With DFT-r2SCAN, we obtain for a (11-20)-oriented CaHgI2 surface in R-3m (11.0 Å thick film) an E$_{surf}$ of 0.2 J/m². With r2SCAN+SOC, we obtain for a neutral N interstitial in Sr2Au3CuGa4 in C222 (30-atom cell, from the pure elements) (remark: doubtful: it includes the strain energy of another functional's geometry) a ΔE$_f$ of 0.6 eV. Calculations on neutral interstitial vanadium in AlVTi$_5$C$_3$ in R3m, No. 160 (simulation box of 40 atoms) with DFT-PBEsol (remark: doubtful) yield a highest spin moment of any atom of 0.992 μB. Calculations on a (100)-oriented surface of Mn$_2$LaGeSi in I4mm, No. 107 (film thickness 4.0 Å) with DFT-PBEsol yield a work function Φ of 3.8 eV. Calculations on the (010) surface of In2Ga2As3Sb in Cm (4.2 Å film) with DFT-r2SCAN yield a calculated band-gap energy of 1.8 eV. With DFT-HSE06, we obtain for Zr on the Hf site in ordered HfGa$_{0.5}$Al$_{1.5}$ in R-3m, No. 166 (substitution level 1/8) a substitutional energy of -0.4 eV. Calculations on a (100)-oriented surface of ZnSeF in C2, No. 5 (film thickness 6.8 Å) with DFT-HSE06 yield an IP of 7.1 eV. With DFT-HSE06, we obtain for Al$_3$Ga$_2$RuSc$_3$ in P-62m, No. 189 a density of electronic states g(E) within roughly 0.2 eV on either side of the Fermi level of 0.397 states/eV per atom. Calculations on a (001)-oriented surface of NaAsS$_2$ in C2/c, No. 15 (film thickness 8.2 Å) with DFT-PBEsol yield an IP of 4.9 eV. Calculations on Hf on the Sc site (site 1 of 3) in Cu$_4$Sc$_3$Y in P4/mmm, No. 123 (substitution level 1/12) with r2SCAN+SOC (remark: doubtful: it includes the strain energy of another functional's geometry) yield a substitutional energy of 0.4 eV. With HISS, we obtain for the (110) surface of Fr2Ni3Te4 in Fmmm (5.7 Å film) a calculated band-gap energy of 0.3 eV. With DFT-HSE06, we obtain for Ba4Hg2As3P in Cm a mean As–neighbor distance (2 nearest neighbors) of 2.887 angstrom and a mean P–neighbor distance (2 nearest neighbors) of 2.674 angstrom. Calculations on Cd on the In site in InAg$_5$ in R32, No. 155 (substitution level 1/4) with SevenNet-l3i5 (machine-learned potential) yield a substitutional energy of 0.0 eV. Calculations on a neutral Ba vacancy in hcp Ba in P63/mmc (36-atom cell, from the pure elements) with DFT-PBEsol yield a ΔE$_f$ of 1.2 eV. With DFT-r2SCAN, we obtain for a neutral U vacancy in UOTe (uranium oxytelluride) in P4/nmm, No. 129 (simulation box of 24 atoms) (remark: doubtful) a spin polarization around the Fermi energy of 73.02 %. With SG4, we obtain for the (001) surface of NbNiAs in Pnma (14.4 Å film) a work function Φ of 3.9 eV. With SCAN+rVV10, we obtain for a neutral Sn vacancy (site 3 of 5) in ordered Sn$_{0.3125}$Ge$_{0.3125}$Si$_{0.375}$ in P1, No. 1 (32-atom supercell, elemental reference states) (remark: doubtful: it includes the strain energy of another functional's geometry) a ΔE$_f$ of 1.8 eV. Calculations on VMn2As in Fm-3m with DFT-HSE06 (remark: doubtful) yield a calculated band-gap energy of 0.4 eV. Calculations on the (11-20) surface of LaLuO3 in P63/mmc (5.7 Å film) with DFT-HSE06 yield a calculated direct gap E$_g$,dir of 3.721 eV. In experiments on LaLuO3 (Pnma), the optical gap is 5.6 eV (at an unstated temperature, on a single crystal). With optPBE-vdW, we obtain for Pb on the Al site in Al$_2$GaCu$_9$ in P4/mmm, No. 123 (substitution level 1/8) (remark: doubtful: it includes the strain energy of another functional's geometry) a substitutional energy of 2.2 eV. Calculations on Au$_4$NiY$_5$ in P4/mmm, No. 123 with r2SCAN+rVV10 (remark: doubtful: it includes the strain energy of another functional's geometry) yield a heat of formation of -0.8 eV/atom. With OFR2, we obtain for PtPd2Al in Fmmm a density of electronic states g(E) within roughly 0.4 eV on either side of the Fermi level of 0.587 states/eV per atom. Calculations on a (001) surface slab of PtCa$_2$As$_2$ (roughly 10 angstroms thick, using the ordered phase's crystallographic axes, outermost arsenic atoms replaced by antimony) with SG4 yield a work function Φ of 4.5 eV. With DFT-HSE06, we obtain for MgV2O4 in I41/amd (remark: not the ground state) a density of electronic states g(E) within roughly 0.4 eV on either side of the Fermi level of 0.007 states/eV per atom and a highest spin moment of any atom of 1.664 μB. In the lab, MgV2O4 (I41/amd) shows an ordered moment of 0.7 μB (for V, neutron diffraction).